Simulation summary

Calculations on GdB2C in Cmmm with r2SCAN meta-GGA yield a crystallographic density Dx of 7.12 g cm⁻³, an energy relative to the most stable decomposition products of 53 meV per atom, a cohesive energy of the solid of 6.51 eV/atom and a D(EF) of 0.26 per eV per atom. With r2SCAN+U, we obtain for TaMnCa2O6 in P21/m a magnetic moment per atom of 0.0 μ_B/atom. With r2SCAN+rVV10, we obtain for RhSeI in P3m1 a cell volume per atom of 24 Å^3/atom. With r2SCAN meta-GGA, we obtain for Pd2SI2 in I41/amd a heat of formation of -0.3 eV/atom. Calculations on W3Te2Br2 in R3 with HSE06 hybrid DFT yield a calculated min. direct gap of 2.06 eV. With r2SCAN+rVV10, we obtain for UScS3 in Cmcm a crystallographic density Dx of 6.02 g cm⁻³, an energy relative to the most stable decomposition products of -37 meV per atom and a cohesive energy of the solid of 5.98 eV/atom. Calculations on MnLi2F5 in C2/c with r2SCAN meta-GGA yield a magnetic moment per atom of 0.0 μ_B/atom. With r2SCANh, we obtain for CdS2O7 in P21/c a calculated Eg of 6.0 eV. Calculations on TlLi3 in Fm-3m with r2SCAN meta-GGA yield a cell volume per atom of 18 Å^3/atom. In experiments on it, the volume is 18.55 Å³/atom (diffraction). Calculations on NiUAs in P63/mmc with r2SCAN meta-GGA yield an energy liberated by reaction with solid H2O of 3.09 eV per molecule. Calculations on BiLaSb4 in C2/m with r2SCAN meta-GGA yield a heat of formation of -0.5 eV/atom. Calculations on Cs2CoSiO5 in Aem2 with r2SCAN meta-GGA yield a heat of formation of -2.0 eV/atom. With r2SCAN meta-GGA, we obtain for cubic perovskite ScLaO3 a crystallographic density Dx of 5.80 g cm⁻³, an energy relative to the most stable decomposition products of 186 meV per atom and a cohesive energy of the solid of 6.94 eV/atom. In the lab, ScLaO3 (perovskite, Pnma) shows a density of 5.786 g/cm³ (from unit-cell volume). Calculations on VMnCsO4 in F-43m with r2SCAN meta-GGA yield a heat of formation of -2.4 eV/atom. Calculations on FeCsF4 in P-62m with r2SCAN+U yield a magnetic moment per atom of 0.0 μ_B/atom. With r2SCAN meta-GGA, we obtain for Ga2Ni4LaAs2 in I4/mmm a crystallographic density Dx of 8.07 g cm⁻³, an energy relative to the most stable decomposition products of 60 meV per atom, a cohesive energy of the solid of 4.41 eV/atom and a D(EF) of 0.50 per eV per atom. With DFT (PBE), we obtain for Bi3La5Br in P63/mcm a cell volume per atom of 32 Å^3/atom. In experiments on it, the volume is 31.03 Å³/atom (diffraction). With the RPA on formation and cohesion (on PBEsol's orbitals), we obtain for MgSiN2 in R-3m a RPA-calculated E_form of -1.01 eV/atom and a RPA cohesive energy of 4.85 eV/atom. With r2SCAN+rVV10, we obtain for BaHgSe2 in Cmc21 a crystallographic density Dx of 6.51 g cm⁻³ and a cohesive energy of the solid of 3.44 eV/atom. With HSEsol, we obtain for Sn2InCl5 in P21/c a calculated min. direct gap of 3.28 eV, a calculated Eg^SOC of 3.24 eV, a crystallographic density Dx of 3.98 g cm⁻³ and an energy relative to the most stable decomposition products of 30 meV per atom. Calculations on CuMn3K2P3 in Ama2 with r2SCAN meta-GGA yield a cell volume per atom of 20 Å^3/atom. With r2SCAN+rVV10, we obtain for Ta3Na2Cl9 in C2/m a magnetic moment per atom of 0.0 μ_B/atom. Calculations on MnH2 in I4/mmm with r2SCAN meta-GGA yield a D(EF) of 0.178 per eV per atom. With r2SCAN meta-GGA, we obtain for Pb2SrBa2O7 in Cm a crystallographic density Dx of 7.45 g cm⁻³, an energy relative to the most stable decomposition products of 17 meV per atom and a cohesive energy of the solid of 4.71 eV/atom. With r2SCAN meta-GGA, we obtain for FeYbGe in C2/m a maximum magnetic moment on an individual atom of 2.77 μB, a magnetization of 0.00 T, an abs(P(EF)) of 0.0 % and a FM stabilisation energy against the most favourable competing order of -14 meV per magnetic atom. With DFT (PBE), we obtain for FeZr6Sb in Fm-3m a heat of formation of -0.2 eV/atom. Calculations on Sc2KPS2 in R-3m with r2SCAN+rVV10, under hydrostatic pressure yield a B (hydrostatic compression) of 66 GPa. Calculations on TcMnIr2 in Pmma with DFT (PBEsol) yield a crystallographic density Dx of 16.76 g cm⁻³ and a D(EF) of 0.54 per eV per atom. With DFT (PBE), we obtain for Bi2LaBa3 in P4/mmm a heat of formation of -0.8 eV/atom. Calculations on Na2S2O6 in P321 with HSE06 hybrid DFT yield a calculated Eg of 7.1 eV. Calculations on HfZr3O6Te2 in P4mm with r2SCAN+rVV10 yield a magnetic moment per atom of 0.0 μ_B/atom. With HSE06 hybrid DFT, we obtain for TlIBr2 in R-3m a calculated min. direct gap of 2.70 eV and a calculated Eg^SOC of 2.19 eV.